Ruddlesden-Popper Sr3Hf2O7 (space group Cmc21, No. 36) | HSE | theoretical Eg (direct): 5.84 eV
gallium fluoride (GaF) (space group Pbcm, No. 57) | r²SCAN | theoretical Eg (direct): 2.33 eV
ordered Hg0.2Cd0.8Te (space group R3m, No. 160) | HSE | theoretical Eg (direct): 1.03 eV; vs measured: Hg0.2Cd0.8Te (alloy, F-43m): band gap 1.05 eV (300 K, optical transmission)
TaAsO4 (space group P21/c) | HSE | theoretical Eg (direct): 4.71 eV
LiNbTeO6 (space group R3, No. 146) | HSE | theoretical Eg (direct): 4.09 eV | theoretical band gap including spin-orbit coupling: 3.83 eV
NaLiCaSiTe4 (space group P21/m) | HSE | theoretical Eg (direct): 1.70 eV | mass per unit volume: 4.10 g/cm3
As2Se3 (space group C2, No. 5) | HSE06+D3 | theoretical Eg (direct): 1.34 eV | theoretical band gap including spin-orbit coupling: 0.91 eV | mass per unit volume: 5.30 g/cm3 | energy relative to competing phases: 16 meV atom⁻¹; vs measured: As2Se3 (amorphous): optical gap 1.76 eV (300 K, liquid quenched); As2Se3 (monoclinic, P21/c): density 4.85 g/cm³ (single crystal, 293 K); As2Se3 (phase not stated): smallest direct gap 2.0 eV (single crystal, 300 K, optical absorption)
AlO(OH) (space group Cmc21) | HSE | theoretical Eg (direct): 7.24 eV
ordered WTe1.5Se0.5 (space group P-6m2, No. 187) | HSE | theoretical Eg (direct): 0.57 eV | theoretical band gap including spin-orbit coupling: 0.29 eV
ordered InGeTe0.5Se0.5 (space group R3m, No. 160) | HSE | theoretical Eg (direct): 0.41 eV | theoretical band gap including spin-orbit coupling: 0.33 eV
ordered GaSb0.75As0.25 (space group P-43m, No. 215) | HSE | theoretical Eg (direct): 0.71 eV | theoretical band gap including spin-orbit coupling: 0.25 eV; vs measured: GaSb0.75As0.25 (alloy, F-43m): band gap 0.68 eV (polycrystal, 300 K, optical)
radium hydride (RaH2) (space group Fm-3m, No. 225) | HSE | theoretical Eg (direct): 2.83 eV
WMoO6 (space group P1) | HSE | theoretical Eg (direct): 3.12 eV
β-MgMoO4 | r2SCANh | theoretical Eg (direct): 5.08 eV | mass per unit volume: 3.84 g/cm3 | energy relative to competing phases: -45 meV atom⁻¹; vs measured: optical gap 4.97 eV (the energy at which the edge's Urbach tails converge, from 100 to 500 K, by optical absorption, on a single crystal)
potassium scandium bromide (K3ScBr6) (space group P21/c, No. 14) | HSE | theoretical Eg (direct): 4.85 eV | theoretical band gap including spin-orbit coupling: 4.69 eV
platinum tin selenide (PtSn2Se2) (space group P21/c, No. 14), spin polarisation off | r2SCAN+rVV10 | theoretical Eg (direct): 0.72 eV
gallium aluminum sulfide (GaAlS3) (space group P31c, No. 159) | HSE | theoretical Eg (direct): 3.26 eV
mercury fluoride (HgF2) (space group P42/mnm, No. 136) | HSE | theoretical Eg (direct): 3.53 eV | theoretical band gap including spin-orbit coupling: 3.26 eV | mass per unit volume: 7.49 g/cm3 | energy relative to competing phases: -232 meV atom⁻¹
barium holmium telluride (BaHo2Te4) (space group Pnma, No. 62) | HSE (remark: 4f levels left out) | theoretical Eg (direct): 1.34 eV | theoretical band gap including spin-orbit coupling: 1.11 eV
strontium cerium oxide (Sr3Ce4O9) (space group C2/m, No. 12) | HSE | theoretical Eg (direct): 2.17 eV
CsIr(SO4)2 (space group C2/m, No. 12) | HSE | theoretical Eg (direct): 3.72 eV | theoretical band gap including spin-orbit coupling: 3.72 eV | mass per unit volume: 4.70 g/cm3 | energy relative to competing phases: 8 meV atom⁻¹
lithium barium copper telluride (LiBaCuTe2) (space group Fddd, No. 70) | HSE | theoretical Eg (direct): 1.33 eV | theoretical band gap including spin-orbit coupling: 1.16 eV
rubidium scandium chromium oxide (RbScCr2O8) (space group Pnma, No. 62) | HSE | theoretical Eg (direct): 4.06 eV
CuBTe2 (space group I-42d) | HSE | theoretical Eg (direct): 1.89 eV | theoretical band gap including spin-orbit coupling: 1.59 eV